DFT results

Formula  Symmetry  System  Method  Calculated band gap [eV]  observed
MgHf3O4  Pm-3m  on the lattice of MgHf3N4  HSE06 hybrid DFT  0.0  -
MgYScHfO₆  R3, No. 146  -  DFT (PBEsol)  4.6  -
Be2SnPbPAs3  P1  -  HISS  0.8  -
Ti₃AlN₄  Pm3̄m, No. 221  -  DFT-LDA  0.0  -
LaY₃O₄Br₂I₂  I4mm, No. 107  -  DD-r2SCANH  5.4  -
Cs₃HF₂  P3̄m1, No. 164  -  HSE06 hybrid DFT  4.2  -
ordered W₀.₅Mo₀.₅O₃  R3m, No. 160  under 4 GPa pressure  AM05  2.1  -
PbZn₃Se₄  P4̄3m, No. 215  in the PbZn₃S₄ lattice  HSE06 hybrid DFT  0.9  -
HgTl₂Cl₂  I4/mmm, No. 139  -  mBJ  3.2  -
BiGa₃S₂Te₄  R3m, No. 160  -  DFT-LDA  0.0  -
H₂SeCl  P1, No. 1  under 4 GPa pressure  r2SCAN0  4.3  -
GaNH2  R3m  -  HSE06+D3(BJ)  5.1  -
BiSBr  P2₁/m, No. 11  (100) in-plane biaxial strain of +0.8%  DD-r2SCANH  2.5  unstrained BiSBr (Pnma): band gap = 1.95 eV (experimental value quoted from Springer Materials)
CdZn₃SeTe₃  Amm2, No. 38  (010) in-plane biaxial strain of -0.5%  M08-HX  4.3  -
FeB-type TiSi  -  (001) in-plane biaxial strain of +1%  HSE06 hybrid DFT  0.0  unstrained TiSi (Pnma): band gap = 0 eV (metallic, no gap)
LiAlPb₂O₆  R3, No. 146  -  HSE12+SOC  2.4  -
Nb₃Cu₂Al  P4/mmm, No. 123  -  HSE06 hybrid DFT  0.0  -
tungstenite (WS₂)  P6₃/mmc, No. 194  uniaxial strain ε = +1.5% along [112̄0]  HSE06+D3(BJ)  1.5  unstrained WS2 (2H, P63/mmc): band gap = 1.35 eV
WTiMo2S8  P-6m2  -  LDA+SOC  0.0  -
SrSnSeO₆  P312, No. 149  in the SrSnTeO₆ lattice  PBE0-1/3  5.4  -
Rb₂AsAgCl₆  Fm3̄m, No. 225  -  HSE06 hybrid DFT  2.2  -
Ti₄GaSn  P6̄m2, No. 187  -  HSE03  0.0  -
MgCdPt₂In₂  P4̄m2, No. 115  -  DFT (PBEsol)  0.0  -
InBN2  P-4m2  -1.5% uniaxial strain along [001]  mBEEF  1.3  -
CsAgPdO₂  C2/m, No. 12  in the CsKPdO₂ lattice  DFT (PBEsol)  0.0  -
CuCl₃  C2/m, No. 12  -  HISS  1.9  -
SrPbHf2O6  Imm2  -2% uniaxial strain along [001]  DFT (PBEsol)  3.5  -
VHg₂  I4/mmm, No. 139  -  rev-vdW-DF2  0.0  -
SrCdIn₂Sn  I4mm, No. 107  -  DFT (PBEsol)  0.0  -
gamma-GaSe  R3m, No. 160  strained +4.5% in shear between [112̄0] and [11̄00]  HSE06+D3  1.8  unstrained GaSe (R3m): band gap = 2.1 eV (Photoluminescence)
YZr₂NbO₈  I4̄, No. 82  in the LaZr₂NbO₈ lattice  r2SCANh  4.7  -
NaBaAgSnS₄  I4̄, No. 82  under 3 GPa pressure  r2SCAN+D3(BJ)  1.7  -